Calculated properties

At the r2SCAN level, Cd_Pd in NiPd₂RuGe₂ (space group P-4m2) (substitution level 1/8) shows a density of states N(E) averaged over approximately E_F ± 0.4 eV of 0.558 states/eV per atom.
According to PBE, Pt₂RhIrO₈ (space group Immm) has an average bond length from Ir to its 6 closest atoms of 1.990 angstrom.
At the HSE06 level, a sheet of MoW3Te8 (remark: doubtful: the step to a band edge, which was taken from another method's bands, may not hold here) shows an ionization potential of 5.05 eV.
At the PBE level, ScAlO3 (space group R32) (remark: doubtful) shows an effective mass of electrons of 1.89 m₀.
According to r2SCAN+D3(BJ), a 2D sheet of Sb₂SSeTe (space group Pm) (3L) has a computed lowest direct band-gap energy E_dir of 0.303 eV.
At the PW91 level, In₂AgNiPd (space group P3m1) shows a density of states N(E) averaged over approximately E_F ± 0.2 eV of 0.515 states/eV per atom.
According to PBE, the (0001) surface of rhombohedral Bi (space group R-3m) (11.5 Å film) (remark: doubtful: it includes the strain energy of another functional's geometry) has a surface energy per unit area of 0.15 J/m². Experiment gives Bi (phase not stated) a mean surface energy of 0.55 J/m² (523 K, approximate value).
According to HSE06@PBE, magnesium germanium nitride (11-20) (space group P3m1) (4.9 Å thick layer) has a computed band-gap energy of 1.85 eV. In the lab, MgGeN2 (Pna21) shows a band gap of 4.28 eV (film, optical transmittance).
According to PET-OMat-S (machine-learned potential), Cu₂NbTi (001) (space group P2/m) (8.8 Å thick layer) has a surface energy per unit area of 1.89 J/m².
At the PBE level, theta-tantalum(III) nitride (11-20) (space group P-6m2) (7.4 Å thick layer) shows a surface energy per unit area of 3.08 J/m².
According to PBE, Se_As in Al₄P₂AsSb (space group Pm) (substitution level 1/4) has a computed largest eigenvalue gap in the neighborhood of the Fermi level of 0.532 eV and a computed energy separation between the highest filled and lowest empty states of 0.000 eV.
According to PET-OMat-S (machine-learned potential), the (010) surface of HfFeSi (space group Pnma) (5.9 Å film) has a surface energy per unit area of 2.43 J/m².
According to PBEsol, v_Pt[0] in a sheet of platinum(IV) selenide (36 atoms/cell) has a thickness d from the bottommost to the topmost atom of 3.607 angstrom, an average outward displacement of the defect's nearest neighbors of -0.108 angstrom and a maximum host-atom displacement of 0.622 angstrom.
According to PBEsol, ordered GaP₀.₂₅As₀.₇₅ (space group Pm) has a unit-cell parameter a of 6.511 angstrom, a b of 3.951 angstrom, a lattice constant c of 6.841 angstrom and a conventional unit cell angle β of 90.00 deg.
According to HSE06@PBE, M'-yttrium orthotantalate (010) (16.6 Å thick layer) has an electron affinity χ of 2.73 eV.
According to SevenNet-l3i5 (machine-learned potential), CSiO₄ (space group P321) has a formation enthalpy of -1.62 eV per atom.